First-principles data

Ba₂SrCaS₄ (space group P2/m) was studied in mBEEF, where its theoretical band gap equals 3.0 eV. Within r²SCAN, W₂V₂S₅Te₃ (space group Pm) is found to have a theoretical band gap of 0.0 eV. Sr₂Ca₃Ir₂ (space group C2/m) was studied in optB86b-vdW, where its theoretical band gap equals 0.0 eV. Within mBJ, SiGeC₂ (space group P3m1) (at 4 GPa) is found to have a theoretical band gap of 2.7 eV. HfSi₃C₄ (space group Amm2) (Imm2 order with 42% unlike pairs) was studied in evGW0@r2SCAN, where its theoretical band gap equals 1.6 eV. Within GGA-PBEsol, chalcopyrite MgSiN₂ is found to have a theoretical band gap of 3.4 eV. As measured, MgSiN2 (wurtzite-type superstructure, orthorhombic, Pna21) has a band gap of 5.6 eV (powder, X-ray absorption and emission spectroscopy). Within PBE0, Al4AsSb3 (space group Pmm2) is found to have a theoretical band gap of 2.1 eV. LaLu₂TaO₇ (space group Cmcm) (+1.5% biaxial strain in the (001) plane, other dimensions held) was studied in r2SCAN0, where its theoretical band gap equals 6.2 eV. LaIrSbO₆ (space group P312) was studied in LDA (VWN), where its theoretical band gap equals 0.0 eV. KTlO (space group C2/m) was studied in DD-PBE0, where its theoretical band gap equals 2.2 eV. MnRu2Co3 (space group C2/m) (on the lattice of MnFe2Co3) was studied in HSE06, where its theoretical band gap equals 0.0 eV. Within LDA, 15R-SiC (space group R3m) (-0.8% uniaxial strain along [1-100]) is found to have a theoretical band gap of 1.8 eV. When unstrained SiC (15R, R3m) is measured, the band gap is 3.02 eV. Within B3PW91, Li₂HgSnS₂Te₂ (space group Fmm2) is found to have a theoretical band gap of 1.5 eV. Within HSE06, chalcopyrite CuAlSe₂ (space group I4̄2d) is found to have a theoretical band gap of 2.3 eV. When it is measured, the band gap is 2.71 eV (chalcopyrite). SnTe (space group P2₁/m) was studied in rVV10, where its theoretical band gap equals 0.2 eV. In the lab, SnTe (rock salt, Fm-3m) shows a band gap of 0.18 eV. Nb₆GaSn (space group Pm3̄) (on the lattice of Nb6GaGe) was studied in SCAN, where its theoretical band gap equals 0.0 eV.